DFT results

brownmillerite Ba<sub>2</sub>In<sub>2</sub>O<sub>5</sub> / DFT-r2SCAN / calculated band gap: 1.39 eV; vs experiment: optical gap = 2.94 eV (at an unstated temperature, by diffuse reflectance spectroscopy, on a polycrystal)
CdSnAsP [Ama2, #40], C2 order with 58% unlike pairs / DFT-HSE06 / calculated band gap: 0.28 eV